Simulation summary

CAN-AlPO4 (340 K, 6 bar) | PBE-D3(BJ) | lattice energy relative to the quartz form 10.4 kJ/mol per T
AgPb2Se6 (I4/mcm, tetragonal) | r2SCAN+rVV10 | net magnetization 0.00 Bohr magnetons per atom
PbBiVO5 (C2/m) | G₀W₀@r2SCAN | theoretical fundamental band gap from G₀W₀ 3.96 eV
ZnTe doped to 10^16.15 cm⁻³ with arsenic and grown at 550 °C with the anion chemical potential a fraction 0.5 of the way from the anion-poor to the anion-rich limit | HSE (33% exact exchange) defect and phase energies in mass action | supersaturation Δμ -0.645 eV
TlPb2O2Br (Cmcm, orthorhombic) | HSE06+D3 | theoretical energy gap 2.87 eV
(01-12) rhombohedral calcium uranate surface | r2SCAN+rVV10 | valence band maximum below the vacuum level 6.85 eV
(001) Er2NiSb2 surface (P-4m2, tetragonal) | RPBE | RPBE adsorption energy of C 3.71 eV | DFT-RPBE CH3 adsorption energy 1.19 eV | energy of adsorption of C minus that of CH3 using the Hammer–Hansen–Nørskov revised PBE (RPBE) functional 2.52 eV
β-hafnium nitride chloride | rev-vdW-DF2 | formation energy per atom -2.02 eV/atom
TiC electrode on a dielectric bilayer of 1.8 nm HfO2 and 0.4 nm SiO2 with 1 aluminum, 1 nitrogen and 4 hafnium atoms in the capping, oxygen and contact planes respectively | VASP (PBE) | transistor threshold voltage VTH -0.233 V | channel charge density 20.4 10¹²/cm² | effective work function of the gate electrode (Φm,eff) 3.96 eV
BaScSi (P4/nmm, tetragonal) | r2SCAN+rVV10 | volume per atom 28.9 A^3/atom
BaRh4Al2As2 (I4/mmm, tetragonal) | r2SCAN | crystallographic density Dx 7.82 g cm⁻³ | cohesive energy 5.07 eV/atom | density of states at the Fermi energy 0.33 per eV per atom
(0001) Ag2Cd3Cl8 surface (R-3m, rhombohedral) | r2SCAN+rVV10 | surface energy σ 0.10 J/m2
(001) HfPS surface (P4/nmm, tetragonal) | r2SCAN | surface energy σ 0.28 J/m2
cubic Laves phase SrPd2 (Fd-3m) | r2SCAN | bulk modulus 91 GPa
Cu5In2Al3O10 (P-1, triclinic) | r2SCAN | net magnetization 0.00 Bohr magnetons per atom
(0001) NaLa8H8S6 surface (R3m, rhombohedral) | r2SCAN | surface energy σ 0.52 J/m2
silver tetraiodozincate (I-4, tetragonal) | r2SCAN | formation energy per atom -0.48 eV/atom
Ba2PdH (Fd-3m, cubic) | r2SCAN | formation energy per atom -0.47 eV/atom
brannerite-type CdV2O6 (C2/m) | r2SCAN+rVV10 | volume per atom 11.7 A^3/atom [measured: volume = 12.01 Å³/atom (diffraction)]
(10-14) KLaTe2 surface (R-3m, rhombohedral) | r2SCAN+rVV10 | ionisation energy IE at the slab's level of DFT 4.93 eV | electron affinity calculated with the slab's functional 3.01 eV
BaSrF4 (P4/nmm) | r2SCAN+rVV10 | formation energy per atom -4.24 eV/atom
(100) Y2Rh surface (I4/mcm, tetragonal) | PBE | surface energy σ 0.94 J/m2
CaLaIr2P (C2, monoclinic) | r2SCAN | crystallographic density Dx 9.49 g cm⁻³ | energy above the lowest-energy combination of other phases 155 meV per atom | cohesive energy 5.63 eV/atom | density of states at the Fermi energy 0.40 per eV per atom
BaLa2Al2Si2 (Immm, orthorhombic) | r2SCAN | net magnetization 0.14 Bohr magnetons per atom